Simulation summary

Compound  Symmetry  Case  Method  Calculated band gap E_g [eV]  measured
Au₈Pd₃  C2/m  (001) face, t_film = 9.9 Å  PBEsol  0.00  -
Mo₃Nb₂W₂  C2/m  (100) face, t_film = 5.0 Å  HSE06  0.00  -
Ni₃Pt  I4/mmm  -  r2SCAN  0.00  -
AlBPSb  P3m1  -  PBEsol+D3  0.64  -
GdNbO₄  I4₁/a  (001) face, t_film = 11.0 Å  PBEsol  3.04  GdNbO4 (C2/c): optical gap = 4.93 eV (from a fit that allows for excitons, at an unstated temperature, by diffuse reflectance, on a powder)
Ta2Al3  Fdd2  (100) surface, 9.1 Å film  LDA  0.00  -
Hf₂S₃TaTe₃  Cm  -  HSE03  0.00  -
Li3As  P63/mmc  (0001) surface, 7.8 Å film  evGW0@r²SCAN  2.67  -
MoS₂Se₂W  Pmc2₁  freestanding sheet, N = 2 layers  HSE12  1.97  MoS2Se2W (alloy, P63/mmc): optical gap = 1.74 eV (nanostructure, UV-Vis absorbance)
Be₂HgSe₄Zn  Cm  -  TASK  2.23  -
Ag₂In₃  P4/mbm  (100) face, t_film = 3.7 Å  PBEsol  0.00  -
SSe₃Sn₃  P2₁/m  freestanding sheet, N = 2 layers  optB86b-vdW  0.22  -
GeSi₃  Cmme  -  HSE12  0.90  -
GeGaSbSe  P3m1  sheet, 2 layers  LDA  0.37  -
HfRhSi  -  (100)-oriented film, ~13 Å thick  LDA  0.00  -
AuBr₂ClK₃Rb  Pm  -  rVV10  3.10  -
Ge₂NbSc₂Ta  -  (001)-oriented film, about 15 Å thick, with titanium in place of the outermost scandium  HISS  0.00  -
Sr2CaAg3  P-3m1  (10-10) surface, 4.6 Å film  HSE06  0.00  -
AcMgO₆Re  P312  (112̄0) face, t_film = 7.9 Å  HSE06  2.24  -
S₂SiTe₃Y₆  C2/m  (010) face, t_film = 12.2 Å  HSE06  0.00  -
As₁₀BaGe₇P₂  P1̄  -  HSE06  1.24  -
GeSbTe  Pnna  -  LDA  0.60  -
α-GaHO₂  -  (010) face, t_film = 7.4 Å  rev-vdW-DF2  2.57  GaHO2 (Pnma): band gap = 4.9 eV (nanostructure, UV-vis absorption)
Rh₂Sn₂Sr  P4/nmm  (100) face, t_film = 9.0 Å  HSE06  0.00  -